Formula	Space group	System	measured	Method	Computed energy band gap [eV]
Sc3GeN	Pm-3m	at 3 GPa	-	DFT-PBEsol	0.00
Ti7W5	Cmmm	+3% biaxial strain in the (001) plane, other dimensions held	-	DFT-r2SCAN	0.00
Na2H4InO4F	P4/nmm	-	-	DFT-HSE06	5.05
ScZrCoZn	P4mm	-	-	DFT-PBEsol	0.00
Ge6PbTe8	R-3	-	-	DFT-HSE06	0.00
Ba2UNiO6	Fm-3m	-	-	DFT-HSE06	3.36
Cr3Si-type Mo3Si	-	+3% biaxial strain in the (001) plane	unstrained Mo3Si (Pm-3n): band gap 0 eV (a metal, no gap)	revTPSS	0.00
RuPt3Al4	P4/mmm	-	-	DFT-r2SCAN	0.00
Cu9In2Ge	P4/mmm	+2% biaxial strain in the (110) plane, other dimensions held	-	DFT-HSE06	0.00
Ti2GaN	R-3m	-	-	DFT-HSE06	0.00
BeCd2SeTe2	Imm2	-	-	DFT-PBEsol	0.91
K2NiF4-type Ca2GeO4	-	-	-	DFT-PBEsol	3.22